DFT results

[HISS] MnI4 (space group No. 2), neutral vacant I site (1-fold site), 30-atom cell: M_tot per cell = 19 μB, largest single-site spin moment (m_max) = 4.355 μB
[r2SCAN+D3(BJ)] scandium oxide bromide (space group No. 59), sheet, 2 layers: conduction-band effective mass = 1.11 m_e
[RPA@r2SCAN] Ti4C3O (space group Pm-3m): mixing energy relative to TiC and TiO in the Fm-3m structure = -97.53 meV per atom
[OFR2] NaErO2 (space group No. 166): V/N = 13.3 Å³/atom [lab value: volume 13.72 Å³/atom (diffraction)]
[HSE06] MgCuO2 (space group No. 67), neutral vacant Cu site, 32-atom cell: density of states within about 0.4 eV of the Fermi energy = 0.244 states/eV per atom
[HSE06] Cs2VF4 (space group No. 139), (0 0 1) surface, 21.9 Å film (remark: not the ground state): electron affinity χ = 0.37 eV
[EAM (force field)] MoNi2 (space group No. 191), (10-10) surface, 10.5 Å film: E_surf = 1.81 J/m^2
[HISS] FeRu2B3 (space group No. 155): density of states within about 0.4 eV of the Fermi energy = 0.226 states/eV per atom, mixing energy relative to RuB and FeB in the P-6m2 structure = 51.49 meV per atom
[LDA] CuFeSb (space group No. 166), Pd-for-Cu substitution (6-fold site), 1 in 8 (remark: doubtful: it includes the strain energy of another functional's geometry): substitution energy E_sub = 0.03 eV
[r2SCAN+rVV10] Mg11MnB4N12 (space group No. 38), far pair: M_tot per cell = 10 μB, largest single-site spin moment (m_max) = 3.934 μB
[r²SCAN] Ba2H2Br3Cl (space group No. 6): mass density = 4.077 g/cm³, mean nearest-neighbor separation = 2.537 angstrom, length of lattice vector a = 5.370 angstrom, b-axis lattice constant = 5.456 angstrom, c-axis lattice parameter = 7.672 angstrom, angle between the a and c axes of the conventional cell = 90.71 degrees
[LDA] Al2NP (space group No. 8) (remark: doubtful: it includes the strain energy of another functional's geometry): formation energy = -0.98 eV per atom